First-principles data

| crystal | space group | system | lab value | method | remark | atomic volume [Å³ per atom] |
|---|---|---|---|---|---|---|
| ordered CdSe0.5Te0.5 | P3m1 | at 4 gigapascals | - | PET-OMAD-S (machine-learned potential) | - | 28.9 |
| SrHfMn2Ga10 | Pmmm | under biaxial strain of -1.2% in the (001) plane | - | LDA | - | 16.2 |
| Sr4V3O10 | I4/mmm | under biaxial strain of +1% in the (001) plane | - | PBE | - | 12.5 |
| ordered Hf0.25Zr0.5Ti0.25N | Cccm | - | - | BLYP | - | 11.9 |
| ordered Na0.75Li0.25Br0.25Cl0.75 | Imm2 | - | - | SevenNet-l3i5+D3(BJ) (machine-learned potential) | - | 27.4 |
| BaSb2 | Cmmm | - | BaSb2 (P21/m): volume 35.13 Å³/atom (diffraction) | PBEsol | - | 35.7 |
| ordered CsIn0.5Al0.5H3 | Fm-3m | - | - | SevenNet-l3i5 (machine-learned potential) | - | 17.5 |
| RbNa5S6 | Amm2 | +3% biaxial strain in the (010) plane | - | WC | - | 25.4 |
| NaMnZrF7 | Cmcm | - | - | PBE+U | - | 15.0 |
| γ-copper(I) chloride | - | under biaxial strain of +1.5% in the (110) plane | unstrained CuCl (F-43m): volume 19.90 Å³/atom (diffraction) | GFN1-xTB (tight binding) | - | 21.1 |
| lead titanate | R3m | - | PbTiO3 (P4mm): volume 12.62 Å³/atom (298 K, diffraction) | AM05 | - | 12.4 |
| BaEu2WO6 | R-3 | - | - | PBE+U | - | 16.6 |
| Pt3Pb2TeS | R3m | uniaxial [0001] strain of -1% | - | PBE | - | 23.9 |
| TiSn3S7Se | P3m1 | - | - | rev-vdW-DF2 | - | 22.6 |
| ordered ZnS0.5Se0.5 | P3m1 | uniaxial [0001] strain of -0.5% | - | MACE-MPA-0 (machine-learned potential) | - | 21.9 |
| HfVSiGe | Pmm2 | - | - | PBE | - | 16.1 |
| WSn2Se6 | C2/m | - | - | rev-vdW-DF2 | - | 24.7 |
| ordered Hf0.75Zr0.25O2 | Amm2 | - | - | MACE-MPA-0 (machine-learned potential) | - | 11.4 |
| TiNb2Mo5 | Cm | -0.8% biaxial strain in the (001) plane | - | PBE | - | 16.2 |
| AuMnAs | P4/nmm | - | - | PBE | not the ground state | 18.0 |
| Fe2S3 | R-3c | - | - | PBE | - | 13.8 |
| NiCu2Al | F-43m | at 1.5 gigapascals | - | WC | - | 11.6 |
| ordered In0.25Ga0.625Al0.125N | Cm | - | - | PBE | - | 12.8 |
| ordered In0.5Ga0.5P0.75As0.25 | R3m | uniaxial [0001] strain of -3% | - | MACE-MPA-0 (machine-learned potential) | - | 24.1 |